With r²SCAN, we obtain for Ti4Mo3 (#166) an average volume per atom of 16.1 Å³/atom.

With r²SCAN, we obtain for YCo2As2 (#139) an average DOS within approximately ±0.2 eV of the Fermi level of 0.329 states/eV per atom, a spin polarization ratio near the Fermi energy of 1.22 %, a polycrystalline shear modulus in the Voigt-Reuss-Hill approximation of 72.03 GPa, a VRH Young's modulus of 182.4 GPa, a C11 of 237.1 GPa and a C12 of 66.48 GPa.

Calculations on WTiSi2 (#31) (-2.4% biaxial strain in the (010) plane) with LDA yield an average volume per atom of 13.7 Å³/atom.

With r²SCAN+rVV10, we obtain for SnC2N2S2 (#2) a formation energy from the elements of 0.05 eV per atom.

Calculations on Sr4Ir4Ga2SiGe (#107) with r²SCAN yield an average volume per atom of 23.2 Å³/atom.

With r²SCAN, we obtain for Na6CdSn2 (#12) a d_min(Na–first shell) of 3.161 Å and a first-shell Na bond distance (max.) of 4.077 Å.

Calculations on Au5Zn (#189) (-0.5% uniaxial strain along [0001]) with optB88-vdW yield a theoretical E_g of 0.00 eV.

Calculations on Ga5AlN2As4 (#8) (+1.5% uniaxial strain along [001]) with MS-B86bl yield an average DOS within approximately ±0.4 eV of the Fermi level of 0.031 states/eV per atom.

With HSE06+D3, we obtain for CS2 (carbon bisulfide) (#205) (at 2 GPa) a theoretical minimum direct band gap of 4.033 eV and a H − H(P42/mnm) of -6.75 meV per atom.

Calculations on In2Te2ClBr (Cm) with LDA yield an electron effective mass m* of 0.36 m_0.

Calculations on Zr4Ir4Si3Ge (#6) (-3% uniaxial strain along [100]) with HISS yield a theoretical E_g of 0.00 eV.

With SCAN, we obtain for Fe2GaC (P63/mmc) (remark: not the ground state; doubtful: it includes the strain energy of another functional's geometry) a formation energy from the elements of 0.07 eV per atom.

Calculations on NpTe2 (#129) with HISS yield a magnetization M of 1.34 μ_B/atom.

Experimentally, C12H4Cl4S4 (P21/c) at ambient pressure has a volume of 14.94 Å³/atom (123 K, diffraction). Calculations on C12H4Cl4S4 (#14) (at 1 GPa) with r²SCAN+D3(BJ) yield an average volume per atom of 13.7 Å³/atom.

With MVS, we obtain for Hf3Co6B3Si2Ge (Fmm2) (-1.5% biaxial strain in the (001) plane) an average DOS within approximately ±0.4 eV of the Fermi level of 0.516 states/eV per atom.

With r²SCAN, we obtain for Co2Al3 (#164) a mass per unit volume of 4.959 g/cm³, an average nearest-neighbour interatomic distance of 2.402 Å, an a of 3.987 Å, a length of lattice vector c of 4.835 Å and a mean radius of the first coordination shell around the aluminum site of 2.594 Å.